First-principles data

Calculations on C15 LaRh2 (space group Fd-3m, #227) with PBE (remark: doubtful) yield a density of states within about 0.2 eV of the Fermi level of 0.533 states/eV per atom. Calculations on Al2BP3 (space group I-4m2, #119) (+0.5% [100] uniaxial strain) with PET-OMat-S (machine-learned potential) yield a volume of 17.6 Å³ per atom. Calculations on A15-type V3Ge with PBEsol yield a bulk modulus of 201 GPa. Experiment gives it a bulk modulus of 173 GPa (4.2 K). With PET-OMAD-S (machine-learned potential), we obtain for CuAu-ordered AlGaAs2 a shear modulus (Hill average) of 36.58 GPa, a Young's modulus (Hill average) of 92.46 GPa, a Poisson's ratio (Hill average) of 0.264, a Vickers hardness (empirical estimate) of 5.524 GPa, a longitudinal speed of sound in a polycrystal of 5.042 km/s and a transverse speed of sound in a polycrystal of 2.857 km/s.